GGA-PBEsol gives tetragonal MnCo7 [P4/mmm] (+1.2% equibiaxial strain in (001)) a cell volume per atom of 10.5 Å^3/atom.
HSE06@PBE gives orthorhombic zirconium silicate (ZrSiO4) [Cmc21] a calculated Eg of 6.49 eV. In the lab, ZrSiO4 (amorphous) shows a band gap of 6.0 eV.
MACE-MPA-0 (machine-learned potential) gives ZrTa8AlC6 [P-6m2] a bulk modulus B0 of 255 GPa.
GGA-PBE predicts that hexagonal ScMn6Ge6 [P6/mmm] (+3% strain applied along the [1-100] axis) has a DOS within ~0.4 eV of EF of 0.534 states/eV per atom, a spin polarization ratio near the Fermi energy of 2.73 %, a maximum spin magnetic moment on a single atom of 2.068 Bohr magnetons, an E(ε) − E(0) of 9.254 meV atom⁻¹ and a σ_uniaxial (tensile > 0) of 6.792 GPa. Experiment gives unstrained ScMn6Ge6 (P6/mmm) an ordered moment of 2.12 μB (for Mn, 1.5 K, neutron powder diffraction).
SevenNet-0 (machine-learned potential) predicts that orthorhombic tin monoxide (SnO) [Cmc21] (remark: doubtful: it includes the strain energy of another functional's geometry) has an enthalpy of formation of -1.20 eV/atom. As measured, SnO (P4/nmm) has a formation enthalpy of -280.7 kJ/mol (298 K).
GGA-PBE gives hexagonal ordered Ta0.5Nb0.5Co2 [P-6m2] (remark: doubtful: it includes the strain energy of another functional's geometry) an enthalpy of formation of -0.18 eV/atom.
revPBE predicts that tetragonal Ge2CO2 [I-4m2] has a harmonic mean of the directional hole effective masses of 0.694 m_0.
r²SCAN predicts that tetragonal PbRuO3 [I4/mcm] has a cell volume per atom of 12.4 Å^3/atom.
vdW-DF predicts that orthorhombic WFeCo2P2 [Pmc21] has a magnetic moment per atom of 0.45 μB per atom.
GGA-PBE predicts that monoclinic Ag2ZnO2 [P21/c] has a cell parameter a of 8.364 angstrom, a lattice parameter b of 5.767 angstrom, a c-axis length of 6.233 angstrom, a ρ of 6.918 g/cm^3, an average nearest-neighbor distance of 2.061 angstrom and an interaxial angle β in the conventional cell of 90.53 deg.
GFN1-xTB (tight binding) predicts that trigonal ordered In0.75Al0.25N [P3m1] has an elastic stiffness constant C44 of 24.64 GPa.
GGA-PBEsol gives trigonal WReS3Te [P3m1] a DOS within ~0.2 eV of EF of 0.492 states/eV per atom, a spin polarization ratio near the Fermi energy of 1.25 % and a maximum spin magnetic moment on a single atom of 0.101 Bohr magnetons.